Computed values

tetragonal Ca$_2$MgAu (110) [#123], 5.1 Å thick film; sX-LDA (remark: doubtful); electronic DOS in a window of about ±0.2 eV centered on the Fermi energy: 0.686 states/eV per atom
A15 Cr$_3$Si; HISS; electronic DOS in a window of about ±0.4 eV centered on the Fermi energy: 0.443 states/eV per atom
rhombohedral MgNi$_4$O$_8$ [#166]; GGA-PBEsol; lattice parameter along the a axis: 5.647 Å; lattice constant c: 14.59 Å
orthorhombic MnRh$_6$CdIn$_4$ [#65]; GGA-PBEsol; total magnetic moment per atom: 0.38 μ_B/atom
Ti2AlO5 [Cmcm]; r2SCAN meta-GGA; atomic volume: 10.8 Å3/atom
hexagonal Hf$_6$PtAl$_2$ [#189]; WC; electronic DOS in a window of about ±0.4 eV centered on the Fermi energy: 0.866 states/eV per atom
rhombohedral CaY$_2$Cu$_2$Al$_7$ [#166], aluminum-site cadmium (6-fold site), sublattice concentration 1/28; GGA-PBEsol; substitution energy E$_{sub}$: 0.50 eV
Zn2Ti3O8 [C2/m], Cd substituting for Zn, 1 in 4; HSE06 hybrid DFT; lattice parameter along the a axis: 10.58 Å; unit-cell parameter b: 6.001 Å; lattice constant c: 5.068 Å; average bond length at the dopant site (4 nearest neighbors): 2.220 Å; ΔV/V (per-atom volumes): 2.725 %
monoclinic Zn$_5$Se$_4$Te [#8]; r2SCAN+rVV10; computed largest energy gap near the Fermi level: 1.470 eV; computed highest occupied to lowest unoccupied eigenvalue gap: 1.470 eV
monoclinic Be$_2$HgZnSe$_4$ [#8]; r2SCAN+D3(BJ); atomic volume: 21.0 Å3/atom
tetragonal TiZnIn$_2$ [#123], zinc-site copper, sublattice concentration 1/8; GGA-PBEsol; electronic DOS in a window of about ±0.4 eV centered on the Fermi energy: 0.390 states/eV per atom
orthorhombic PtPd$_2$Ni$_5$ [#25], neutral vacancy on the platinum sublattice, 32-site supercell, all Δμ = 0 relative to the elemental phases; GGA-PBEsol; E$_f$: 2.00 eV
V3Mo3Si2 [R32], (10-10) surface, 7.8 Å film; r2SCAN meta-GGA; mean nearest-neighbour distance: 2.421 Å; vertical distance between the film's topmost and bottommost nuclei: 6.375 Å; shortest interatomic contact: 2.314 Å
tetragonal MoIr$_2$Al (110) [#123], 6.0 Å thick film; HISS; electronic DOS in a window of about ±0.2 eV centered on the Fermi energy: 0.622 states/eV per atom
Ag4Bi2Sb2TeSe7 [P2/m], far pair; HSE06 hybrid DFT; computed largest energy gap near the Fermi level: 0.523 eV; computed highest occupied to lowest unoccupied eigenvalue gap: 0.523 eV; energy change ΔE on forming the pair from isolated defects: 0.023 eV
orthorhombic Al$_2$Se$_3$ [#36]; rVV10; atomic volume: 23.7 Å3/atom; vs expt.: Al2Se3 (Cc): volume = 24.63 Å³/atom (diffraction)
monoclinic Pd$_5$Au$_2$Zn$_2$ (010) [#12], 6.0 Å thick film; r2SCAN meta-GGA; surface formation energy: 1.49 J/m2
Bi2Fe4O9 [Pbam], Mg substituting for Bi, 1 in 4; HISS (remark: not the ground state); computed highest occupied to lowest unoccupied eigenvalue gap: 1.735 eV; total spin magnetic moment of the cell: 39 μ_B; maximum atom-resolved spin moment: 4.232 μ_B
hexagonal LaCu$_4$Ga$_6$ [#187]; HSE06 hybrid DFT; electronic DOS in a window of about ±0.4 eV centered on the Fermi energy: 0.275 states/eV per atom
triclinic Nb$_3$VO$_{10}$ [#1]; GGA-PBEsol (remark: doubtful: it relaxed to a cell whose proportions differ from the given one's by over 8%); ΔE$_{mix}$ vs. C2/m Nb$_2$O$_5$ and C2/m V$_2$O$_5$: 18.65 meV/atom
monoclinic InAl$_4$P$_2$As$_3$ (010) [#8], 8.0 Å thick film; GGA-PBEsol; surface formation energy: 0.80 J/m2
Fe6AlGaSi4 [P6/mmm]; optPBE-vdW; total magnetic moment per atom: 0.67 μ_B/atom
rhombohedral Mo$_3$S$_4$ [#148], sulfur-site fluorine (4-fold site), sublattice concentration 1/16; HSE06 hybrid DFT; computed largest energy gap near the Fermi level: 0.659 eV; computed highest occupied to lowest unoccupied eigenvalue gap: 0.000 eV; vs expt.: undoped Mo3S4 (Mo6PbS8 type, R-3): band gap = 0 eV (a metal, no gap)
orthorhombic Cu$_2$SnS$_3$ [#36]; MACE-MPA-0+D3(BJ) (machine-learned potential); atomic volume: 19.4 Å3/atom; vs expt.: Cu2SnS3 (Cc): volume = 20.06 Å³/atom (293 K, diffraction)